DFT results

At the HSE06 level, Li₇O₂F₃ (I4/mmm, #139) shows a calculated minimum direct energy gap of 7.18 eV.

According to r2SCAN, Ti2TaN3 (P-3m1) has a magnetic moment per atom of 0.00 μ_B/atom.

At the HSE06 level, InAl₄N₅ (I4̄, #82) shows a calculated E_gap of 4.02 eV. Measurements on Al0.8In0.2N (alloy, P63mc) find a band gap of 4.44 eV (film, in the basal plane, 300 K, spectroscopic ellipsometry).

According to r2SCAN, HfPt5Ge (P4/mmm) has a G of 86 GPa and a Young's modulus of 230 GPa.

At the r²SCAN+rVV10 level, YScS₃ (Pnma, #62) shows a bulk modulus of 83 GPa.

According to r2SCAN, the (001) face of MgMn₄N₅ (I4/m, #87) (slab: large) has a r²SCAN ΔE_ads(H) of -0.37 eV.

According to r2SCAN, TiPd₈ (I4/mmm, #139) has a G of 60 GPa and a Young's modulus of 163 GPa.

At the r²SCAN+rVV10 level, Sn3Ta2NbS6 (P63) shows a magnetic moment per atom of 0.00 μ_B/atom.

At the HSE06 level, CoTi3O7 (P-1) shows a calculated E_gap of 3.15 eV.

According to r2SCAN, Y₁₀AlGe₅ (Amm2, #38) has a bulk modulus of 71 GPa.

According to r²SCAN+U, La₂MnO₄ (P4₂/ncm, #138) has a G of 44 GPa and a Young's modulus of 119 GPa.

According to r2SCAN, Ca₂AcPI₄ (P3m1, #156) has a G of 7 GPa and a Young's modulus of 18 GPa.

According to r2SCAN, NaTa₆C₆ (I4/mmm, #139) has a G of 116 GPa and a Young's modulus of 288 GPa.

According to r2SCAN, the (121) surface of LuAlO3 (Pnma) has a surface energy γ of 1.74 J/m^2.

According to r²SCAN+U+rVV10, (H3O)PbFe5(HSO4)6(SO4)6 (P1) has a ΔHf of -1.46 eV/atom.

According to PBEsol, Mg₈(TeO₄)(SO₄)₇ (Cmm2, #35) has a ΔHf of -1.96 eV/atom.

At the r2SCAN level, the v_O (q = 0) defect in La₂RuVO₆ (P2₁/c, #14) (under oxygen-rich conditions) shows a defect formation enthalpy ΔHf of 4.76 eV.

According to r²SCAN+U, BaMn₃Ti₁₈O₃₈ (R3̄, #148) (remark: the magnetic order is undecided) has a maximum local moment m_max of 4.29 μB, a net magnetization of 0.19 T and an energetic preference for ferromagnetism over the lowest-lying alternative ordering of -4 meV per magnetic atom.

According to r2SCAN, NaBaBi (P-62m) has a crystallographic density Dx of 5.49 g/cm³, an E_hull (compound itself excluded from the hull) of -77 meV per atom and a crystal binding energy relative to isolated atoms of 2.77 eV/atom.

According to r²SCAN+U, LiMoO₂ (Cmc2₁, #36) has a bulk modulus of 108 GPa.

According to PBEsol, YRu₅Al₇ (Imm2, #44) has a cell volume per atom of 15.4 Å³/atom.

According to r2SCAN, Hf₅Zr₃As₂N₈Te₂ (P3m1, #156) has a cell volume per atom of 15.9 Å³/atom.

According to HSE06, Cs₂NaGdH₄F₂ (Imm2, #44) has a calculated minimum direct energy gap of 4.18 eV.

At the r2SCAN level, the (101̄4) face of KInO₂ (R3̄m, #166) shows a surface energy γ of 0.59 J/m^2.

According to r²SCAN+U, Ni4FeO5 (I4/m) has a cell volume per atom of 9.4 Å³/atom.

At the r2SCAN level, Y7Pd3 (P63mc) (no spin) shows a ΔHf of -0.54 eV/atom.

At the r2SCAN level, Y₁₂O₁₂(CN₂)₄TeSe (P2₁/m, #11) shows a G of 32 GPa and a Young's modulus of 88 GPa.

At the HSE06 level, PtSiS (Pbca, #61) shows a calculated E_gap of 1.84 eV.

At the r2SCAN level, MnGaO₃ (P1̄, #2) shows an energetic preference for ferromagnetism over the lowest-lying alternative ordering of -27 meV per magnetic atom.

According to r²SCAN, for its lowest face, Y₃ScO₆ (R3̄, #148) has an E_surf of 1.36 J/m^2 and an E_vac − E_VBM for this surface of 4.79 eV.

At the HSEsol level, ZnBeTe₂ (R3m, #160) shows a ΔHf of -0.51 eV/atom.

According to r2SCAN, the (001) face of Pb₄LaTe₅ (I4/mmm, #139) has a surface energy γ of 0.20 J/m^2.